Crystal; Space group; Functional; Result; lab value
Ga2GeO5; Pnnm; r2SCAN+rVV10; net magnetic moment μ 0.0 μB/atom; -
SrMnO3; Pm-3m; r2SCAN+U+rVV10 fit to orders, Monte Carlo; T_N from exchange constants fitted to spin-configuration energies 167 K; Néel temperature = 240 K (cubic perovskite, G-type, approximate)
orthorhombic Ge6 Mn6 Sc1; Immm; r2SCAN; average volume per atom 14 Å3/atom; Ge6 Mn6 Sc1 (P6/mmm): volume = 14.33 Å³/atom (diffraction)
tetragonal Bi1 Cs1 Sr1; P4/nmm; HSEsol; formation energy per atom -0.8 eV per atom; -
monoclinic Bi2 Se3; C2/m; r2SCAN+D4; formation energy per atom -0.4 eV per atom; Bi2 Se3 (R-3m): formation enthalpy = -145.5 kJ/mol (298.15 K, selected average of experimental determinations)
hexagonal Au1 Ge1 Y1; P-6m2; r2SCAN; formation energy per atom -0.9 eV per atom; -
tetragonal Au1 Rb1 Te2; P4/mbm; r2SCAN+rVV10; average volume per atom 35 Å3/atom; -
orthorhombic Cs2 Pt1 Sb2; Cmcm; HSEsol; calculated band-gap energy 1.4 eV; -
C15 GdNi2; -; PBE; net magnetic moment μ 0.0 μB/atom; saturation moment per atom = 2.307 μB (magnetization)
Ca1 O1; -; r2SCAN; r2SCAN-calculated ε_inf 3.52; electronic permittivity = 3.28 (NaCl type)
Mo2AlC MAX phase; -; r2SCAN; net magnetic moment μ 0.0 μB/atom; -
tetragonal Ba2 Hf1 Mo1 O6; P4/mmm; HSE06; average volume per atom 14 Å3/atom; -